formula; symmetry; system; functional; remark; result; measured
Rb4PtAs2; R-3m; Sn substituting for As, 1 in 8; r²SCAN; -; substitution energy 1.14 eV; -
Mn2GeBr6; C2/m; -; rMS-RPBEl; doubtful: differences from other cells or methods may come from unequal k-meshes, smearings or other settings; mean electron effective mass 1.62 electron masses; -
NbAgSeS2; Cmc2_1, #36; -; PET-OMAD-S (machine-learned potential); -; "transverse speed of sound in a polycrystal 2.232 km/s; elastic Debye temperature 282.3 K"; -
tetradymite-type Sb2SeTe2; -; S_Te defect, 1 in every 14 substituted; LDA; doubtful: the k-points may have missed a band edge, or a crossing of bands; "calculated widest gap near the Fermi level 0.252 eV; calculated gap between filled and empty levels 0.252 eV"; undoped Sb2SeTe2 (R-3m): band gap = 0.34 eV (296 K, optical transmission)
CdHg2ZnS4; R3m; Al substituting for Zn, 1 in 4; HSE06; doubtful: it includes the strain energy of another functional's geometry; substitution energy 0.24 eV; -
CoAl13Nb12; P2/m, #10; widely separated impurity pair; MACE-MPA-0 (machine-learned potential); doubtful: the cell, or its vacuum, may be too small for this result; interaction energy of the pair (negative for attraction) 0.025 eV; -
TlGeVCl6; P312, #149; -; LDA; doubtful: it includes the strain energy of another functional's geometry; formation energy -1.21 eV per atom; -
IrCuS2(11-20) surface; R-3m, #166; film thickness 10.7 Å; rev-vdW-DF2; -; electron affinity 5.11 eV; -
InRh2Np2; P4/mbm, #127; -; PBEsol; -; net magnetic moment 1.34 μB per atom; -
Au4AgCu2; Pbam; -; HSE06; -; density of states within about 0.4 eV of the Fermi level 0.252 states/eV per atom; -
Pb4GeSe5(110) surface; I4, #79; film thickness 13.4 Å; HSE06; -; calculated smallest direct gap 1.538 eV; bulk Pb4GeSe5 (alloy, Fm-3m): band gap = 0.35 eV (300 K)
Sr2MnO3F; P4/nmm; (100) surface, 7.6 Å film; PBEsol; not the ground state; largest spin moment on one atom 3.133 μB; -
YScZn6; P4/mmm; Hg substituting for Zn (next to 8 Zn), 1 in 24; r²SCAN; -; "lattice constant a 4.563 Å; lattice constant c 6.489 Å; mean distance from the doped site to its 8 nearest neighbours 2.801 Å; change in volume per atom 1.285 %"; -
Rh2PtS4; I4_1/amd, #141; neutral Va_S defect, relative to the pure elements, supercell of 28 atoms; PET-OMAD-S (machine-learned potential); -; formation energy 2.34 eV; -
Pb2SeTe; Imma; -; vdW-DF2; -; formation energy -0.54 eV per atom; -
TaAt4; C2/m; S substituting for At (site 3 of 3), 1 in 24; HSE06+D3(BJ); -; "calculated widest gap near the Fermi level 0.643 eV; calculated gap between filled and empty levels 0.000 eV"; -
AgCo4Nb; F-43m, #216; -; AM05; -; calculated band gap 0.00 eV; -
Cd2MgSSe2(100) surface; Cmc2_1, #36; film thickness 12.6 Å; r2SCAN+D4; -; calculated smallest direct gap 2.411 eV; -
GaIr4Mn3; Pmmm, #47; -; PBEsol; doubtful; "lattice constant a 3.563 Å; lattice constant b 3.850 Å; lattice constant c 7.700 Å"; -
hexagonal zirconium monophosphide; P6_3/mmc, #194; Sb_P defect (site 1 of 2), 1 in every 16 substituted; r²SCAN; -; "lattice constant a 3.743 Å; lattice constant c 12.61 Å; mean distance from the doped site to its 6 nearest neighbours 2.784 Å; change in volume per atom 2.277 %"; -
Sn3GaPt2Ca2; Cm, #8; -; r²SCAN; -; "lattice constant a 10.82 Å; lattice constant b 4.384 Å; lattice constant c 7.379 Å"; -
SrBaSi; F-43m, #216; neutral Va_Sr defect, calculated in a cell of 24 atoms; N12; -; calculated gap between filled and empty levels 0.000 eV; -
Ni2Pd3Fe3Mn2(110) surface; P4mm, #99; film thickness 5.7 Å; HSE06; "not the ground state; doubtful: it includes the strain energy of another functional's geometry"; surface energy 1.48 J/m²; -
GaCo3Sc2; P6_3/mmc, #194; -; PBEsol; doubtful: it relaxed to a cell whose proportions differ from the given one's by over 8%; formation energy -0.48 eV per atom; -
ordered Mg0.375Hg0.125Zn0.5Te; P3m1, #156; Cu_Zn defect (site 1 of 4), 1 in every 12 substituted; r2SCAN+D3(BJ)-ATM; -; substitution energy 1.50 eV; -
NiTeO; P4/nmm, #129; -; AM05; -; calculated band gap 0.00 eV; -
AlCr4V; F-43m, #216; Fe_Cr defect, 1 in every 16 substituted; BEEF-vdW; -; density of states within about 0.4 eV of the Fermi level 0.716 states/eV per atom; -
Ge3Si2C3; Fmm2, #42; neutral Va_Si defect, calculated in a cell of 64 atoms; HSEsol; -; "calculated widest gap near the Fermi level 0.558 eV; calculated gap between filled and empty levels 0.558 eV"; -
Zr2RuZn3; R-3m; neutral Zn vacancy, 24-atom cell, from the pure elements; PBEsol; -; formation energy 2.12 eV; -
Ni4Sr3Sb4; I-42m, #121; Ca_Sr defect, 1 in every 9 substituted; HSE06; -; density of states within about 0.4 eV of the Fermi level 0.392 states/eV per atom; -
VTiN2; P4/mmm, #123; -; optPBE-vdW; -; bulk modulus 289 GPa; -
AlFe2Si(110) surface; P4/mmm, #123; film thickness 11.8 Å; MGGAC; -; net magnetic moment 0.37 μB per atom; -